At the at 0 K, r2SCAN level, Ag₂AuI₃ (silver gold iodide) in C2, no. 5 shows a largest linear electro-optic coefficient at constant strain of 5.52 pm/V, a max. n³r^S of 67.3 pm/V and a constant-strain n³r normalised by the permittivity along the field for the most favourable direction of 7.68 pm/V. According to r2SCAN, β-K2SO4-type Cs₂SeO₄ has a magnetic moment of 0.00 μ_B/atom. According to r2SCAN, Mo₃C₂ (molybdenum carbide) in Pmn2₁, no. 31 has a crystallographic density D_x of 8.89 g/cm³, a signed distance to the hull of all other phases (positive above) of 81 meV/atom, an atomisation energy per atom of 6.49 eV atom⁻¹ and a N(E_F) of 0.41 per eV per atom. At the Boltzmann equation in PET-MAD, on a structure that the potential relaxed and DFT didn't level, H-LaBO3 in P21/m (temperature: 300) shows an isotropic average of the lattice thermal conductivity κ_l at room temperature from MLP-based BTE calculations of 1.97 W/m-K, a maximum directional lattice thermal conductivity κ_lat at room temperature (BTE with MLIP force constants) of 2.68 W/m-K, a lattice contribution to the thermal conductivity at room temperature, minimized over direction (Boltzmann equation, ML interatomic potential) of 1.29 W/m-K, a ratio of largest to smallest principal lattice thermal conductivity at room temperature from the phonon Boltzmann equation with a machine-learnt potential of 2.09, an isotopically pure mean κ_L at room temperature (MLIP, BTE) of 1.99 W/m-K and a mean frequency-normalised phonon linewidth at room temperature from MLIP-based Boltzmann transport of 7.6 %. According to r2SCAN, LaFe₃CoP₁₂ (lanthanum iron cobalt phosphide) in R3̄, no. 148 has a mean atomic volume of 13.9 Å3/atom. In experiments on YC2 (I4/mmm), the volume is 13.95 Å³/atom (diffraction). At the r2SCAN level, YC₂ (yttrium carbide) in Pa3̄, no. 205 shows a mean atomic volume of 14.9 Å3/atom. At the r2SCAN level, BaAl₃Si (barium aluminum silicide) in I4mm, no. 107 shows a lowest principal value of ρ_e-ph at room temperature from the r2SCAN functional of 20.36 μΩ·cm, a r2SCAN electrical resistivity anisotropy ratio (max/min) of 3.46, an electrical resistivity due to phonon scattering at 77 K, calculated with Ziman's formula and the r2SCAN functional of 3.70 μΩ·cm, a phonon-limited (1/ρ)(dρ/dT) at room temperature from r2SCAN of 0.376 % per K, a Drude relaxation time at room temperature of 9.9 fs and an unscreened plasma frequency ω_p from the r²SCAN functional of 4.30 eV. According to PBEsol, Zr2CSe MAX phase in P63/mmc has an electrical resistivity due to phonon scattering at room temperature along the least resistive direction of 12.15 μΩ·cm, a ratio of the largest to the smallest principal resistivity of 1.64, a phonon-limited electrical resistivity at 77 K from the Ziman formula of 1.24 μΩ·cm, a phonon-limited (1/ρ)(dρ/dT) at room temperature of 0.43 % per K, a Drude relaxation time at room temperature of 38.5 fs and a plasma frequency (PBEsol) of 3.02 eV. At the r2SCAN+rVV10 level, RbPdPS₄ in I4/mcm, no. 140 shows a computed bandgap of 1.62 eV. At the PBEsol level, ZrTa₂Tc₂Os intermetallic in Cmmm, no. 65 shows a square-wire resistivity ρ (w = 8 nm, T = 300 K) of 17.8 μΩ·cm. According to PBEsol, PdPtIn2 in Fm-3m has a crystallographic density D_x of 12.77 g/cm³ and a N(E_F) of 0.35 per eV per atom. At the r2SCAN level, Li₃TlP (lithium thallium phosphide) in P3̄m1, no. 164 shows a magnetic moment of 0.00 μ_B/atom. At the r2SCAN level, Hf₃In₄ intermetallic in P4/mbm, no. 127 shows a computed bandgap of 0.00 eV. At the r2SCAN level, MgIr₄Al₃ intermetallic in I4/mmm, no. 139 shows a computed bandgap of 0.00 eV. According to r2SCAN+D4, TeSe in P3221 has a static ε_r of 18.6. At the r2SCAN level, Li₃IrPd₂ intermetallic in P6̄m2, no. 187 shows an unscreened plasma frequency ω_p from the r²SCAN functional of 6.36 eV, an electrical resistivity due to phonon scattering at 77 K, calculated with Ziman's formula and the r2SCAN functional of 1.06 μΩ·cm, a Drude relaxation time at room temperature (r2SCAN) of 20.8 fs, a ratio of the largest to the smallest principal resistivity of 35.94 and an electrical resistivity due to phonon scattering at room temperature along the least resistive direction of 3.94 μΩ·cm. As measured, LiCl (Fm-3m) has a formation enthalpy of -409 kJ/mol, or -2.12 eV/atom (298 K, thermochemical tables). At the r2SCAN+rVV10 level, zinc-blende LiCl shows a formation energy of -2.10 eV atom⁻¹. As measured, KSnAs (P63mc) has a volume of 31.13 Å³/atom (diffraction). According to r2SCAN+rVV10, KSnAs (potassium tin arsenide) in P6₃mc, no. 186 has a mean atomic volume of 31.0 Å3/atom. According to r2SCAN+rVV10, K2LiVCl6 in Fm-3m has a crystallographic density D_x of 2.50 g/cm³ and an atomisation energy per atom of 3.67 eV atom⁻¹. At the G₀W₀@r2SCAN level, RbKTeSe2 in Cmc21 (start: r²SCAN) shows a lowest direct r2SCAN+G0W0 bandgap of 2.00 eV and a r2SCAN-based G0W0 direct–fundamental gap difference of 0.07 eV. According to r2SCAN+rVV10, KTlC4 in Immm has a magnetic moment of 0.00 μ_B/atom. According to r2SCAN, Ca₆ZrO₈ (calcium zirconium oxide) in Fm3̄m, no. 225 (remark: without LO-TO splitting) has a top zone-centre optical mode of 608 1/cm. At the r2SCAN level, CdTeO₃ in Pnma, no. 62 shows a magnetic moment of 0.00 μ_B/atom. According to r2SCAN, Mg₂SnO₄ (magnesium tin oxide) in Pbam, no. 55 has a DOS effective mass of electrons m_de of 0.33 m₀, a minimum directional electron effective mass of 0.31 m₀, an electron effective mass in the heaviest direction of 0.39 m₀, a CB to CB+1 separation ΔE at the CBM k-point of 2.16 eV, a DOS effective mass m_d* for holes of 2.47 m₀ and a hole effective mass in the lightest direction of 1.10 m₀.